{"formula": "Ti-Cu-Be compound Ti2CuBe3", "sg": "P63/mmc", "xc": "r2SCAN", "ρ_calc [g/cm³]": 4.44, "E_compound − E_competing phases [meV per atom]": 0, "cohesive energy (E_coh) [eV atom⁻¹]": 4.34, "D(EF) [per eV per atom]": 0.44}
{"formula": "AcMgAgSb2", "sg": "P3m1", "case": "(01-11) surface", "xc": "r2SCAN+rVV10", "remark": "may be polar", "surface energy per unit area [J/m2]": 0.57}
{"formula": "chromium sulfide CrS", "sg": "P21/c", "xc": "HSE06", "cell volume per atom [A^3/atom]": 17.4, "lab value": "CrS (P63/mmc): volume 14.81 Å³/atom (diffraction)"}
{"formula": "titanium ruthenium oxide Ti2RuO6", "sg": "Cmmm", "xc": "r2SCAN", "ρ_calc [g/cm³]": 5.15, "E_compound − E_competing phases [meV per atom]": 33, "cohesive energy (E_coh) [eV atom⁻¹]": 6.22, "D(EF) [per eV per atom]": 0.22}
{"formula": "Ca3Zn2S5", "sg": "P3m1", "case": "(10-14) surface", "xc": "r2SCAN", "remark": "may be polar", "surface energy per unit area [J/m2]": 0.54}
{"formula": "bismuth nickel oxide BiNiO3", "sg": "P-1", "xc": "r2SCAN+U+rVV10", "ρ_calc [g/cm³]": 9.00}
{"formula": "LaFeO3 perovskite", "sg": "Pnma", "xc": "HSE06", "maximum on-site magnetic moment [μ_B]": 3.97, "saturation magnetic polarisation Js [T]": 0.00, "min(E_non-FM) − EFM [meV per magnetic atom]": -214, "lab value": "ordered moment 4.6 μB (for Fe), saturation magnetisation 0.008294 T (weak ferromagnetism of canted antiferromagnet)"}
{"formula": "titanium chromium iron nitride Ti6CrFe5N2", "sg": "R-3m", "case": "(10-14)-oriented surface", "xc": "r2SCAN", "surface energy per unit area [J/m2]": 2.55}
{"formula": "LiMnOs3", "sg": "Pbcm", "xc": "r2SCAN", "maximum on-site magnetic moment [μ_B]": 3.64, "saturation magnetic polarisation Js [T]": 0.00, "magnitude of the spin polarisation P at the Fermi energy [%]": 0.00, "min(E_non-FM) − EFM [meV per magnetic atom]": -138}
{"formula": "zirconium tungsten sulfide ZrWS5", "sg": "P1", "xc": "r2SCAN+rVV10", "ρ_calc [g/cm³]": 5.09, "E_compound − E_competing phases [meV per atom]": 29, "cohesive energy (E_coh) [eV atom⁻¹]": 5.44}
{"formula": "CoPd2ZrO6", "sg": "P1", "xc": "r2SCAN", "cell volume per atom [A^3/atom]": 11.1}
{"formula": "Pd2SeS", "sg": "C2/c", "xc": "r2SCAN+rVV10", "theoretical Eg (direct) [eV]": 0.58}
{"formula": "Mn2SnSiO6", "sg": "P-1", "xc": "r2SCAN+U+rVV10", "ρ_calc [g/cm³]": 4.93, "E_compound − E_competing phases [meV per atom]": 47}
{"formula": "iron cobalt silicide Fe5Co6Si4", "sg": "P-4m2", "xc": "r2SCAN", "shear modulus G [GPa]": 111, "Young modulus [GPa]": 286}
{"formula": "YAl3Se6", "sg": "P21/m", "xc": "r2SCAN+rVV10", "cell volume per atom [A^3/atom]": 26.1}
{"formula": "magnesium mercury cadmium telluride Mg2HgCdTe4", "sg": "Pmn21", "case": "(120)-oriented surface", "xc": "r2SCAN+rVV10", "surface energy per unit area [J/m2]": 0.33}
{"formula": "scandium indium hafnium sulfide ScInHfS5", "sg": "C2/c", "xc": "r2SCAN+rVV10", "ρ_calc [g/cm³]": 4.53, "E_compound − E_competing phases [meV per atom]": 42, "cohesive energy (E_coh) [eV atom⁻¹]": 5.19}
{"formula": "BiTeS4", "sg": "C2", "xc": "r2SCAN+rVV10", "theoretical Eg (direct) [eV]": 1.18}
{"formula": "Ti-Mo-Al compound Ti3MoAl2", "sg": "P4/mmm", "xc": "r2SCAN", "bulk modulus K [GPa]": 134}
{"formula": "cesium bismuth molybdenum selenide CsBiMoSe5", "sg": "P1", "xc": "r2SCAN", "ρ_calc [g/cm³]": 5.36, "E_compound − E_competing phases [meV per atom]": 50, "cohesive energy (E_coh) [eV atom⁻¹]": 3.35}
{"formula": "Al2O3(CO2)", "sg": "P63/mmc", "xc": "r2SCAN+rVV10", "enthalpy of formation [eV atom⁻¹]": -2.38}
{"formula": "cadmium iron vanadium oxide CdFe4V2O12", "sg": "R3m", "case": "transition: Curie", "xc": "HSE06 fit to orders", "Curie-Weiss temperature from HSE06 energy mapping [K]": -1211}
{"formula": "vanadium molybdenum oxide V2MoO7", "sg": "P21/c", "xc": "r2SCAN+U+rVV10", "net spin moment [Bohr magnetons per atom]": 0.20}
{"formula": "Mg3V7Si5O20(100) surface", "sg": "C2/m", "xc": "r2SCAN+U", "remark": "may be polar", "surface energy per unit area [J/m2]": 2.06}
{"formula": "niobium boride Nb5B3", "sg": "Pmc21", "xc": "r2SCAN", "ρ_calc [g/cm³]": 7.90, "E_compound − E_competing phases [meV per atom]": 18, "cohesive energy (E_coh) [eV atom⁻¹]": 6.99, "D(EF) [per eV per atom]": 0.34}
{"formula": "KCN", "sg": "Cc", "xc": "r2SCAN", "theoretical E_gap [eV]": 5.60}
{"formula": "calcium cobalt phosphide CaCo2P2", "sg": "P-3m1", "xc": "r2SCAN", "shear modulus G [GPa]": 61, "Young modulus [GPa]": 156}
{"formula": "Ca2MnGeO6", "sg": "P21/c", "xc": "r2SCAN", "remark": "the magnetic order is undecided", "maximum on-site magnetic moment [μ_B]": 2.48, "saturation magnetic polarisation Js [T]": 0.34, "min(E_non-FM) − EFM [meV per magnetic atom]": 0.4}
{"formula": "AsTeCl", "sg": "R3m", "xc": "r2SCAN+rVV10", "cell volume per atom [A^3/atom]": 27.1}
{"formula": "zirconium titanium oxide ZrTiO3", "sg": "Cc", "xc": "r2SCAN+U", "enthalpy of formation [eV atom⁻¹]": -3.29}
{"formula": "lead zirconium oxide Pb2ZrO5", "sg": "P-1", "xc": "r2SCAN+rVV10", "theoretical E_gap [eV]": 1.73}
{"formula": "barium tantalum technetium oxide Ba3Ta4TcO15", "sg": "P4/mbm", "xc": "HSE06", "cell volume per atom [A^3/atom]": 13.7}